Q: What does r²SCAN+D4 give for B2TeO6 (space group P-1)?
A: The calculated band gap is 3.90 eV.

Task: estimate the HSE06 result for gallium aluminum nitride (GaAl2N3) (space group Imm2).
Answer: calculated band gap 4.51 eV
In the lab, GaAl2N3 (alloy, P63mc) shows a band gap of 4.87 eV (film, optical transmittance and reflectance).

Task: estimate the HSE06 result for magnesium cadmium oxide (Mg3CdO4) (space group I4/mmm).
Answer: calculated band gap 2.81 eV

Q: What does r²SCAN+U give for NaCa2Mn2(AsO4)3 (space group I41/acd)?
A: The calculated band gap is 2.27 eV.

Task: estimate the DD-r²SCANH result for Mg2SiO4 (space group Cmc21).
Answer: calculated band gap 8.78 eV
Measurements on Mg2SiO4 (forsterite, Pnma) find an optical gap of 7.5 eV (single crystal, onset of absorption, possibly excitonic, band gap may be higher, optical transmission).

Q: What does r²SCANh give for Sr3Ge2Sb4 (space group Cc)?
A: The calculated band gap is 0.94 eV.

Task: estimate the r²SCANh result for NiGa16Sn7O40 (space group P1).
Answer: calculated band gap 2.59 eV

Q: What does DD-r²SCANH with spin-orbit coupling give for Mg4TaNbN6 (space group C2)?
A: The calculated band gap is 2.09 eV.

Q: What does HSE06 give for vanadium pentoxide (V2O5) (space group C2/m)?
A: The calculated band gap is 3.54 eV.
Experiment gives V2O5 (orthorhombic layered (Pmmn)) an optical gap of 2.38 eV (optical reflectance).

Q: What does HSE06 give for aluminum rhodium oxide (AlRhO3) (space group R3c)?
A: The calculated band gap is 3.61 eV.

Task: estimate the HSE06 result for manganese iron sulfide (MnFe2S4) (space group I-4).
Answer: calculated band gap 2.03 eV

Q: What does GW (G0W0@r²SCAN) give for lithium borocarbide (LiBC) (space group P63/mmc) (start: r²SCAN)?
A: The calculated band gap is 1.71 eV.

Q: What does r2SCAN give for zirconium digermanide (ZrGe2) (space group I41/amd)?
A: The calculated band gap is 0.00 eV.
When ZrGe2 (oC12 (ZrSi2), Cmcm) is measured, the band gap is 0 eV (a metal, no gap).

Q: What does DD-RSH-CAM with spin-orbit coupling give for La3Bi5O8I4Cl4 (space group Cmm2)?
A: The calculated band gap is 3.19 eV.

Q: What does PBE0 give for gallium aluminum oxide (GaAlO3) (space group P2/c)?
A: The calculated band gap is 6.79 eV.
In experiments on GaAlO3 (alloy, R-3c), the band gap is 6.45 eV (film, XPS energy-loss onset).

Q: What does HSE06 give for potassium gallium hafnium oxide (KGaHf2O6) (space group Cmcm)?
A: The calculated band gap is 5.61 eV.